{"formula": "ordered Hf0.75Ti0.25S2", "sg": "Pmm2", "xc": "PBE", "density [g/cm³]": 4.383, "mean distance to the nearest neighbour [Å]": 2.433, "lattice constant a [Å]": 3.601, "lattice constant b [Å]": 9.954, "lattice constant c [Å]": 8.877, "mean distance from the S site to its 2 nearest neighbours [Å]": 2.471}
{"formula": "wurtzite ZnS", "sg": "P6_3mc", "experiment": "density 4.084 g/cm³ (wurtzite 2H, X-ray density), a = 3.819, c = 6.247 Å (wurtzite)", "xc": "PBE", "density [g/cm³]": 4.010, "mean distance to the nearest neighbour [Å]": 2.357, "lattice constant a [Å]": 3.845, "lattice constant c [Å]": 6.304, "mean distance from the Zn site to its 4 nearest neighbours [Å]": 2.358}
{"formula": "ZnSeCl", "sg": "P21/m", "xc": "r²SCAN+D3(BJ)", "density [g/cm³]": 4.611, "mean distance to the nearest neighbour [Å]": 2.365, "lattice constant a [Å]": 3.899, "lattice constant b [Å]": 5.085, "lattice constant c [Å]": 6.554, "β of the conventional cell [°]": 94.71}
{"formula": "CuPt-ordered Ga0.5Al0.5As", "xc": "PBE", "density [g/cm³]": 4.336, "mean distance to the nearest neighbour [Å]": 2.482, "lattice constant a [Å]": 4.058, "lattice constant c [Å]": 19.87, "mean distance from the As site to its 4 nearest neighbours [Å]": 2.484}
{"formula": "ReMoO6", "sg": "P4mm", "xc": "PBEsol", "density [g/cm³]": 5.814, "mean distance to the nearest neighbour [Å]": 1.841, "lattice constant a [Å]": 5.330, "lattice constant c [Å]": 3.802, "mean distance from the Re site to its 5 nearest neighbours [Å]": 1.863}
{"formula": "Co2Au3", "sg": "R-3m", "xc": "PBE", "density [g/cm³]": 15.18, "mean distance to the nearest neighbour [Å]": 2.707, "lattice constant a [Å]": 2.823, "lattice constant c [Å]": 33.71, "mean distance from the Au site to its 12 nearest neighbours [Å]": 2.822}
{"formula": "TiO2", "sg": "Fd-3m", "case": "-1.5% biaxial strain in the (001) plane", "experiment": "unstrained TiO2 (rutile, P42/mnm): density 4.3 g/cm³ (specific gravity)", "xc": "PBE", "density [g/cm³]": 1.801, "mean distance to the nearest neighbour [Å]": 1.816, "shortest distance from Ti to its first shell of neighbours [Å]": 1.816, "longest distance from Ti to its first shell of neighbours [Å]": 1.816, "strain normal to the (001) plane [%]": 2.299}
{"formula": "Hf2Mo2S3Te5", "sg": "Pm", "xc": "r²SCAN+D3(BJ)", "density [g/cm³]": 7.061, "mean distance to the nearest neighbour [Å]": 2.603, "lattice constant a [Å]": 6.068, "lattice constant b [Å]": 3.546, "lattice constant c [Å]": 14.04, "β of the conventional cell [°]": 92.55}
{"formula": "Hf3ZrC2N2", "sg": "P4mm", "xc": "PBE", "density [g/cm³]": 11.51, "mean distance to the nearest neighbour [Å]": 2.268, "lattice constant a [Å]": 3.254, "lattice constant c [Å]": 9.251, "mean distance from the Zr site to its 6 nearest neighbours [Å]": 2.303}
{"formula": "ordered Ta0.5Nb0.5N", "sg": "Imm2", "xc": "LDA", "density [g/cm³]": 11.93, "mean distance to the nearest neighbour [Å]": 2.196, "lattice constant a [Å]": 2.874, "lattice constant b [Å]": 2.874, "lattice constant c [Å]": 10.18, "mean distance from the N site to its 6 nearest neighbours [Å]": 2.209}
{"formula": "Y2LuScO6", "sg": "R3", "case": "R3 order with 54% unlike pairs", "xc": "PBE", "density [g/cm³]": 5.984, "mean distance to the nearest neighbour [Å]": 2.158, "lattice constant a [Å]": 5.650, "lattice constant c [Å]": 29.74}
{"formula": "CaZnO2", "sg": "P3m1", "xc": "PBE", "density [g/cm³]": 3.771, "mean distance to the nearest neighbour [Å]": 2.057, "lattice constant a [Å]": 3.563, "lattice constant c [Å]": 5.505, "mean distance from the Ca site to its 4 nearest neighbours [Å]": 2.209}
{"formula": "NaCl-type SrTe", "experiment": "density 4.83 g/cm³ (rock-salt), a = 6.65 Å (rock salt)", "xc": "PBEsol", "density [g/cm³]": 4.935, "mean distance to the nearest neighbour [Å]": 3.308, "lattice constant a [Å]": 6.616, "mean distance from the Te site to its 6 nearest neighbours [Å]": 3.308}
{"formula": "AlBiO4", "sg": "I-4", "xc": "PBEsol", "density [g/cm³]": 4.257, "mean distance to the nearest neighbour [Å]": 1.804, "lattice constant a [Å]": 5.528, "lattice constant c [Å]": 7.658, "mean distance from the Bi site to its 4 nearest neighbours [Å]": 2.001}
{"formula": "Si", "sg": "P4_32_12", "experiment": "Si (P43212): a = 5.67, c = 6.79 Å (nanostructure, selected-area electron diffraction); Si (diamond type, Fd-3m): density 2.33 g/cm³", "xc": "PBE", "density [g/cm³]": 2.540, "mean distance to the nearest neighbour [Å]": 2.377, "lattice constant a [Å]": 5.676, "lattice constant c [Å]": 6.839, "mean distance from the Si site to its 4 nearest neighbours [Å]": 2.384}
{"formula": "rock-salt MgS", "sg": "Fm-3m", "experiment": "density 2.68 g/cm³ (cubic, 298 K), a = 5.19 Å (cF8)", "xc": "rev-vdW-DF2", "density [g/cm³]": 2.667, "mean distance to the nearest neighbour [Å]": 2.599, "lattice constant a [Å]": 5.197, "mean distance from the Mg site to its 2 nearest neighbours [Å]": 2.599}